DFT results

[r²SCAN] Ca3Au7Sn4 (space group Imm2, #44): computed band gap with spin-orbit coupling = 0.00 eV
[r²SCAN] Mg4Ir7Sb6 (space group Im-3m, #229): computed band gap with spin-orbit coupling = 0.00 eV
[r2SCAN+rVV10] RbLuCuTe3 (space group Cmcm, #63): computed band gap with spin-orbit coupling = 0.00 eV
[HSE] CaIn2N2 (space group R-3m, #166): computed band gap with spin-orbit coupling = 0.00 eV
[r²SCAN] Ti5Ta5Nb2 (space group P-1, #2): computed band gap with spin-orbit coupling = 0.00 eV
[HSE] Pd3Te8 (space group R-3): computed band gap with spin-orbit coupling = 0.00 eV
[HSE] CaSbTe2F (space group P4/nmm, #129): computed band gap with spin-orbit coupling = 0.00 eV
[HSE] SbAs (space group R3m, #160): computed band gap with spin-orbit coupling = 0.00 eV; vs expt.: band gap 0 eV (metallic, no gap)